DFT results

DFT (PBEsol) gives trigonal Al2LaMgZn2 (No. 164) (remark: without LO-TO splitting) a highest zone-center phonon of 297 cm⁻¹.
Stillinger-Weber (force field) predicts that CdHgZn2S4 (Cm) (at 6 GPa) has a volume of 20.8 Å³ per atom.
MS-PBEl predicts that InSn2 (C2/m) has a density of states within about 0.2 eV of the Fermi level of 0.518 states/eV per atom and a mean Fermi velocity of 11.12 10⁵ m/s.
r²SCAN+D3(BJ) gives orthorhombic-II zirconium(IV) oxide a calculated smallest direct gap of 3.434 eV. Experimentally, ZrO2 (monoclinic, P21/c) has a smallest direct gap of 5.3 eV (electron energy loss spectroscopy).
DFT (PBEsol) predicts that Cd6S2TeSe3 (Cm) has a volume of 27.9 Å³ per atom.
HISS predicts that Cu2AlBS4 (I-4) (-0.8% biaxial strain in the (001) plane) has a calculated smallest direct gap of 3.545 eV, an energy relative to the unstrained cell of 0.828 meV/atom and a mean in-plane stress, positive in tension of -1.034 GPa.
SCAN predicts that trigonal MoN4Ta2W (No. 156) has a density of states within about 0.2 eV of the Fermi level of 0.305 states/eV per atom.
DFT (PBEsol) gives tetragonal GaTiZr2 (No. 123) a resistivity times mean free path, ρλ (mean over directions) of 12.55 10⁻¹⁶ Ω m², a resistivity times mean free path, ρλ (in the basal plane) of 11.94 10⁻¹⁶ Ω m², a resistivity times mean free path, ρλ (along c) of 13.96 10⁻¹⁶ Ω m², a Poisson's ratio (Hill average) of 0.278, a longitudinal speed of sound in a polycrystal of 5.327 km/s and a transverse speed of sound in a polycrystal of 2.952 km/s.
MACE-MPA-0 (machine-learned potential) gives tetragonal AuPtW (No. 107) an elastic constant C44 of 68.40 GPa, a Poisson's ratio (Hill average) of 0.358, a longitudinal speed of sound in a polycrystal of 3.878 km/s, a transverse speed of sound in a polycrystal of 1.823 km/s and an elastic Debye temperature of 241.3 K.
DFT (PBEsol) gives rhombohedral Ba3O6Se (No. 148) a long-wavelength refractive index (mean over directions) of 2.085 and a birefringence (extraordinary less ordinary index) of -0.018.
rSCAN predicts that GaS (R-3m) has a calculated band gap of 2.12 eV. As measured, GaS (3-layer polytype, R-3m) has a band gap of 2.55 eV (film, room-temperature photoluminescence).
r2SCAN meta-GGA predicts that orthorhombic Ag3NbS2Se2 (No. 35) has a static dielectric constant of 5.4.
r²SCAN+D3(BJ) predicts that orthorhombic boron trisulfide (B2S3) (No. 36) (-0.5% uniaxial strain along [100]) (remark: without LO-TO splitting) has a highest zone-center phonon of 729 cm⁻¹.
DFT (PBEsol) predicts that orthorhombic AsB3PSb (No. 44) (at 9 GPa) has a volume of 13.4 Å³ per atom.
DFT (PBEsol) predicts that orthorhombic Ni3S (No. 63) (on the lattice of Pd3S) has a calculated band gap of 0.00 eV.
DFT-LDA gives orthorhombic Al2AsGa2N2P (No. 42) a density of states within about 0.4 eV of the Fermi level of 0.145 states/eV per atom.